HSE gives monoclinic ZnCs2Po2 in C2/c a theoretical maximum bandgap in the neighbourhood of the Fermi energy of 2.191 eV and a theoretical electronic gap between occupied and empty levels of 2.191 eV.

rVV10 predicts that Tc incorporated on the Re sublattice in trigonal Re2NiO8 in P-3m1 (sublattice concentration 1/6) has a theoretical maximum bandgap in the neighbourhood of the Fermi energy of 1.630 eV and a theoretical electronic gap between occupied and empty levels of 1.630 eV.

r2SCAN+rVV10 predicts that Pd incorporated on the Nb sublattice in ferroelectric NbLiO3 in R3c (sublattice concentration 1/8) has a theoretical maximum bandgap in the neighbourhood of the Fermi energy of 1.455 eV and a theoretical electronic gap between occupied and empty levels of 0.000 eV. In experiments on undoped NbLiO3 (R3c), the optical gap is 3.85 eV (optical absorption).

rVV10 predicts that Bi substituting for Hf in HfAt4 in P-1 (1 in 6) has a theoretical maximum bandgap in the neighbourhood of the Fermi energy of 1.405 eV and a theoretical electronic gap between occupied and empty levels of 0.000 eV.